## InGaO<sub>3</sub> (indium gallium oxide) in R3c, (11-20) plane strained biaxially by +1.6%
GW (G0W0@PBE) results
computed lowest direct band-gap energy E<sub>dir</sub>: 2.958 eV
observed: unstrained InGaO3 (β-Ga2O3 type, C2/m): band gap 3.3 eV (approximate)

## cubic BaSnO3 in Pm-3m, started as Pm-3m
rigid-ion Morse (force field) results
cell volume per atom: 14 Å³ per atom
observed: volume 13.87 Å³/atom (diffraction)

## FeSeS in Pmn2<sub>1</sub>, under biaxial strain of +2.4% in the (100) plane, other dimensions fixed
GGA-PBEsol results
E<sub>strained</sub> − E<sub>unstrained</sub>: 17.72 meV atom⁻¹
mean biaxial stress (tension positive): 7.911 GPa

## Gd<sub>2</sub>AlGe<sub>2</sub> (gadolinium aluminum germanide) in C2/c
PBE+U results
highest spin magnetic moment among all atomic sites: 6.990 Bohr magnetons

## Ga<sub>3</sub>PAsSb in Cm
PET-OMat-S (machine-learned potential) results
VRH shear modulus G: 35.35 GPa
E<sub>VRH</sub>: 87.68 GPa

## Sc<sub>2</sub>O<sub>2</sub>S (scandium oxysulfide) in I4/mmm
SevenNet-0 (machine-learned potential) results
C<sub>11</sub>: 230.4 GPa
C<sub>12</sub>: 66.12 GPa
C<sub>13</sub>: 53.88 GPa
C<sub>33</sub>: 227.4 GPa
C<sub>44</sub>: -2.26 GPa

## Ag2InGaS4 in I-4, -2.4% uniaxial strain along [001]
PBE+D3(BJ) results
E<sub>strained</sub> − E<sub>unstrained</sub>: 0.970 meV atom⁻¹
tension-positive uniaxial stress: -0.568 GPa

## ordered PbHf<sub>0.5</sub>Ti<sub>0.5</sub>O<sub>3</sub> in P4/mmm
GGA-PBE results
E<sub>form</sub>: -2.3 eV per atom

## Ga<sub>5</sub>AlP<sub>6</sub> (gallium aluminum phosphide) in P3m1
GGA-PBE results
cell volume per atom: 21 Å³ per atom

## MgInGaO4 in Imma
GGA-PBEsol results
bulk modulus B<sub>0</sub>: 155 GPa

## ordered MoSe<sub>1.5</sub>Te<sub>0.5</sub> in Imm2, (010) plane strained biaxially by +0.75%
PBE+D3(BJ) results
maximum distance from Se to its first-shell neighbors: 2.546 Å
perpendicular strain ε<sub>⊥</sub> along the (010) normal: -0.334 %

## LaPdBiSb (lanthanum palladium bismuth antimonide) in P4/nmm
r²SCAN+SOC results
E<sub>form</sub>: -0.9 eV per atom